DFT results

When CrS [P63/mmc] (+2.4% biaxial strain in the (0001) plane) is calculated with LDA, the net magnetic moment is 0.00 μB per atom. When Ca4Bi2O [I4/mmm] is calculated with AM05, the hole mass (harmonic mean over directions) is 0.174 m_e. When C6H10F6N2Si [P2/c] (external pressure of 8 GPa) is calculated with r2SCAN+rVV10, the mean electron effective mass is 1.48 electron masses. We ran HSE12s on VPt2S6 [P-3m1] (external pressure of 4 GPa) and found that its largest spin moment on one atom is 1.322 μB. When Cu5RuAl6 [Cmmm] is calculated with WC, the volume is 13.1 Å³ per atom. We ran r²SCAN on Gd2Pd6In [P-3m1] (-1.5% strain applied along the [0001] axis) and found that its spin polarisation near the Fermi level is 9.22 %, its largest spin moment on one atom is 7.093 μB, its energy relative to the unstrained cell is 0.914 meV/atom and its uniaxial stress, positive in tension is -1.035 GPa. When L12 Fe3Ga is calculated with revTPSS, the density of states within about 0.2 eV of the Fermi level is 0.470 states/eV per atom, the mean Fermi velocity is 2.902 10⁵ m/s, the spin polarisation near the Fermi level is -31.95 % and the largest spin moment on one atom is 2.352 μB. In experiments on Fe3Ga (Fm-3m), the ordered moment is 1.7 μB (for Fe). We ran GFN1-xTB (tight binding) on WNb3Se8 [P-6m2] and found that its lowest optical phonon at the zone centre (negative if imaginary) is -29.49 cm⁻¹. We ran rVV10 on C4O2Se4 [P21/c] ((010) in-plane biaxial strain of +0.75%) and found that its mean electron effective mass is 1.78 electron masses. When LiAlSiGeO6 [P2] (+1% biaxial strain in the (010) plane) is calculated with r²SCAN, the computed smallest direct gap is 5.167 eV. We ran WC on Cr2Cu3Ge [P63/mmc] (remark: not the ground state) and found that its volume is 13.2 Å³ per atom. When ZnIn2GeAs4 [I-42m] (on the lattice of ZnIn2SnAs4) is calculated with PBEsol, the mean distance to the nearest neighbour is 2.546 Å and the mean distance from the Ge site to its 4 nearest neighbours is 2.503 Å. When Mg3Pb3Se5Te [P3m1] (lattice parameters set to Mg3Cd3Se5Te values) is calculated with HSE06, the computed band gap is 1.23 eV. When Li5AgO4 [C2/m] is calculated with PBEsol, the onset of strong absorption (10 per μm) is 2.089 eV, the reflectance at 589 nm is 28.41 %, the refractive index at 589 nm is 3.191, the extinction coefficient at 589 nm is 0.516, the refractive index at 193 nm is 1.441 and the extinction coefficient at 193 nm is 0.707. When sulvanite-type Cu3TaS4 [P-43m] is calculated with evGW@r2SCAN (remark: doubtful: the step to a band edge, which was taken from another method's bands, may not hold here), the computed smallest direct gap is 3.339 eV. We ran MS-B86bl on Hf2Mn4Al3 [P-3m1] (moments aligned ferromagnetically) and found that its net magnetic moment is 0.33 μB per atom. We ran QSGW on Ba2BiSbO6 [R-3] and found that its computed band gap is 3.81 eV. We ran PBEsol on ordered PdTe0.5Se0.5S [P1] ((001) in-plane biaxial strain of +0.5%) and found that its energy relative to the unstrained cell is 0.473 meV/atom and its mean in-plane stress, positive in tension is 0.727 GPa. We ran PBEsol on AuIn2 [Fm-3m] ([001]–[110] shear strain: +5.4%) (remark: doubtful: the k-mesh, or the interpolation on it, may be too coarse) and found that its density of states within about 0.2 eV of the Fermi level is 0.350 states/eV per atom and its mean Fermi velocity is 11.10 10⁵ m/s. When Cr3Si-type V3Ge is calculated with r²SCAN, the volume is 13.3 Å³ per atom. In the lab, V3Ge (Pm-3n) shows a volume of 13.69 Å³/atom (diffraction). When PtCuAl6 [P-6m2] is calculated with PET-OMat-S (machine-learned potential), the formation energy is -0.25 eV per atom. When AuPF6 [C2/c] is calculated with r²SCAN (remark: doubtful: it relaxed to a cell whose proportions differ from the given one's by over 8%), the formation energy is -2.14 eV per atom. We ran MACE-MPA-0 (machine-learned potential) on Sr2Rh4NiP3 [P-4m2] and found that its lowest optical phonon at the zone centre (negative if imaginary) is 53.97 cm⁻¹. We ran PET-OMat-S (machine-learned potential) on MnNi [Cmmm] and found that its bulk modulus is 169 GPa. We ran r²SCAN on CoPd3Ni4 [P4/mmm] and found that its density is 10.29 g/cm³, its mean distance to the nearest neighbour is 2.545 Å, its lattice constant a is 2.646 Å and its mean distance from the Pd site to its 12 nearest neighbours is 2.630 Å. We ran r²SCAN on Zr3GaN [Cmcm] (-1% strain applied along the [001] axis) and found that its longest distance from Ga to its first shell of neighbours is 2.950 Å and its mean transverse strain is 0.268 %. When ordered ZrFe4Si0.5Ge1.5 [Amm2] (spin-restricted) is calculated with HSE06, the computed band gap is 0.00 eV. We ran AM05+SOC on Co2RhNi2Al5 [P4mm] and found that its largest orbital moment on one atom, in size is 0.012 μB. When In3Ga4AlAs8 [Pm] (-1% biaxial strain in the (010) plane) is calculated with OFR2, the volume is 24.2 Å³ per atom. We ran HSE06 on Ba2Pd6GeAs [R-3m] and found that its elastic constant C33 is 114.8 GPa, its elastic constant C44 is 21.00 GPa, its Poisson's ratio (Hill average) is 0.376, its longitudinal speed of sound in a polycrystal is 3.831 km/s, its transverse speed of sound in a polycrystal is 1.710 km/s and its elastic Debye temperature is 205.4 K. We ran MACE-MPA-0 (machine-learned potential) on Hf2MoCo6Al3 [P4/mmm] (remark: doubtful: it relaxed to a cell whose proportions differ from the given one's by over 8%) and found that its bulk modulus is 189 GPa. When Ir2AlB [Cmcm] (lattice parameters set to Ir2GaB values) is calculated with PBEsol, the density of states within about 0.2 eV of the Fermi level is 0.257 states/eV per atom.